Task: estimate the MS2 result for SnSi4C5 (I-4).
Answer: computed band gap E_g 1.90 eV

Q: What does GGA-PBE give for MnTe₂ (Pa3̄) ((110)-plane biaxial strain: -1.5%)?
A: The density of electronic states g(E) within roughly 0.4 eV on either side of the Fermi level is 0.746 states/eV per atom, the spin polarization near the Fermi level is -26.10 %, the largest atomic spin magnetic moment is 3.295 μ_B, the E_strain is 3.692 meV atom⁻¹ and the average in-plane stress (tensile positive) is -1.388 GPa.
In the lab, unstrained MnTe2 (pyrite, Pa-3) shows an ordered moment of 5 μB (for Mn).

Task: estimate the GGA-PBE result for Cr₃Al₂B (P4₁32).
Answer: a-axis lattice constant 6.544 angstrom

Q: What does PET-OMat-S (machine-learned potential) give for Au₃In₄Sn₂ (P3̄m1) (P3̄m1 chemical order, 67% hetero-pairs)?
A: The softest optical mode frequency at q = 0 (negative if unstable) is 26.65 cm^-1.

Q: What does PW91 give for LiLaAg2 (P4/mmm)?
A: The B_0 is 45 GPa.

Q: What does GW (G₀W₀@PBEsol) give for ordered MgS₀.₂₅Te₀.₇₅ (P4̄m2)?
A: The computed band gap E_g is 3.19 eV.

Task: estimate the WC result for Ni2AgSn (Fm-3m) (+3% uniaxial strain along [111], other dimensions held).
Answer: density of electronic states g(E) within roughly 0.2 eV on either side of the Fermi level 0.569 states/eV per atom and ⟨v_F⟩ 6.116 10⁵ m/s

Task: estimate the r2SCAN+D3(BJ) result for SnGeSSe₃ (P3m1).
Answer: a-axis lattice constant 3.669 angstrom, c-axis length 12.22 angstrom, calculated density 5.364 g/cm³, average nearest-neighbor distance 2.592 angstrom, shortest Se–neighbor distance in the first coordination shell 2.576 angstrom and distance from Se to its farthest first-shell neighbor 2.666 angstrom

Q: What does PW91 give for TiTaNbCo₉ (P4mm) (+2% equibiaxial strain in (001), other strain components zero)?
A: The density of electronic states g(E) within roughly 0.4 eV on either side of the Fermi level is 1.283 states/eV per atom, the E_strain is 14.84 meV atom⁻¹ and the average in-plane stress (tensile positive) is 9.444 GPa.

Q: What does GGA-PBEsol give for GeSc₂Se₂Te₂ (P1)?
A: The volume is 25.3 Å^3/atom.

Task: estimate the r2SCAN meta-GGA result for Pb3CdSe4 (C2/m).
Answer: a-axis lattice constant 14.18 angstrom, unit cell dimension b 4.280 angstrom, c-axis length 7.448 angstrom, calculated density 7.835 g/cm³, average nearest-neighbor distance 2.945 angstrom and interaxial angle β in the conventional cell 100.1 °

Task: estimate the HSEsol result for a sheet of Bi5SbTe9 (-0.5% biaxial strain in its plane).
Answer: computed smallest direct gap 1.564 eV

Q: What does GGA-PBEsol give for ScGaAl₂N₄ (P4mm) (-3% [100] uniaxial strain)?
A: The volume is 9.3 Å^3/atom.

Q: What does r2SCAN meta-GGA give for cubic KTaO₃?
A: The volume is 12.8 Å^3/atom.
Experimentally, it has a volume of 12.69 Å³/atom (298 K, diffraction).

Task: estimate the PBE+D3(BJ) result for rhombohedral MoS₂ ((0001)-plane biaxial strain: +1%) (remark: without LO-TO splitting).
Answer: highest phonon wavenumber at q = 0 (without LO–TO splitting) 458 cm^-1
In experiments on unstrained MoS2 (P63/mmc), the highest zone-centre phonon is 470 cm⁻¹ (300 K, infrared reflectivity).

Task: estimate the DFT-LDA result for a sheet of GaTe (+2% biaxial strain in its plane).
Answer: computed smallest direct gap 1.316 eV

Q: What does PET-MAD-S 1.6+D3(BJ) (machine-learned potential) give for cubic CsPbCl₃ (pressurized to 2 GPa)?
A: The Voigt–Reuss–Hill shear modulus is 11.42 GPa, the modulus of elasticity (Hill average) is 30.80 GPa, the single-crystal elastic constant C11 is 75.71 GPa, the single-crystal elastic constant C12 is 13.09 GPa, the single-crystal elastic constant C44 is 4.89 GPa and the Poisson's ratio (Voigt–Reuss–Hill average) is 0.349.
Experiment gives CsPbCl3 (Pm-3m) at ambient pressure a C44 of 5.04 GPa (by ultrasound). Experiment gives CsPbCl3 (cubic perovskite, Pm-3m) at ambient pressure a shear modulus of 5.67 GPa (323 K, Hill average of single-crystal constants, pulse ultrasonic elastic constants) and a Poisson's ratio of 0.373 (single crystal, 323 K, isotropic Hill average from single-crystal elastic constants, ultrasonic pulse).

Task: estimate the GGA-PBEsol result for BaSrNF (R3m).
Answer: heat of formation -1.85 eV per atom

Q: What does PW91 give for pyrochlore Lu2Hf2O7 (Fd-3m)?
A: The computed band gap E_g is 2.50 eV.

Task: estimate the r2SCAN meta-GGA result for LaAgSb₂ (P4/nmm).
Answer: a-axis lattice constant 4.405 angstrom, c-axis length 11.06 angstrom, calculated density 7.587 g/cm³, average nearest-neighbor distance 3.039 angstrom, shortest Sb–neighbor distance in the first coordination shell 2.878 angstrom and distance from Sb to its farthest first-shell neighbor 3.433 angstrom
In the lab, it shows a = 4.391, c = 10.848 Å (tetragonal ZrCuSi2-type, powder XRD).

Task: estimate the GGA-PBEsol result for CdSnAs2 (R-3m).
Answer: volume 22.3 Å^3/atom

Task: estimate the HSE06@PBE result for WMoO6 (Amm2) (+1.2% shear strain between [100] and [010]).
Answer: computed smallest direct gap 2.921 eV

Q: What does GGA-PBEsol give for TiTaSi₄ (Amm2) ([010] axis strained by +1%, remaining dimensions unchanged)?
A: The computed band gap E_g is 0.00 eV.

Task: estimate the r2SCAN meta-GGA result for CsPbBrI₂ perovskite (P4/mmm).
Answer: volume 47.9 Å^3/atom
In the lab, CsPbBrI2 (P21/m) shows a volume of 48.16 Å³/atom (295 K, diffraction).

Q: What does SevenNet-l3i5+D3(BJ) (machine-learned potential) give for YInGa₂O₆ (P3̄m1)?
A: The single-crystal elastic constant C44 is 93.84 GPa, the Poisson's ratio (Voigt–Reuss–Hill average) is 0.318, the longitudinal wave speed c_L in a polycrystal is 6.571 km/s, the polycrystalline shear wave velocity is 3.396 km/s and the Debye temperature from elastic constants is 492.0 K.

Task: estimate the SevenNet-l3i5 (machine-learned potential) result for ScN (P6₃/mmc) (remark: without LO-TO splitting).
Answer: highest phonon wavenumber at q = 0 (without LO–TO splitting) 430 cm^-1
When ScN (Fm-3m) is measured, the highest zone-centre phonon is 340.7 cm⁻¹ (film, spectroscopic ellipsometry).

Task: estimate the PET-OMAD-S (machine-learned potential) result for a two-dimensional structure of ordered MoSe₀.₅Te₁.₅ (uniaxial strain of -0.5% in the sheet plane, transverse to the shortest primitive vector).
Answer: E_strain 0.240 meV atom⁻¹ and 2D uniaxial stress σ (positive in tension) -0.449 N/m

Task: estimate the GFN1-xTB (tight binding) result for SnSi₅C₆ (Cm).
Answer: volume 11.5 Å^3/atom

Task: estimate the GGA-PBE result for ordered In₀.₂₅Al₀.₇₅N (P3m1).
Answer: computed smallest direct gap 1.325 eV

Task: estimate the PBE0@PBE result for CaCd₂ZnO₄ (Amm2).
Answer: computed band gap E_g 2.64 eV

Task: estimate the LAK result for LiGaSiO₄ (C2/m).
Answer: electron effective mass m* 0.43 mₑ

Q: What does HSE06@PBE give for Na2FBr (R-3m)?
A: The computed band gap E_g is 4.23 eV.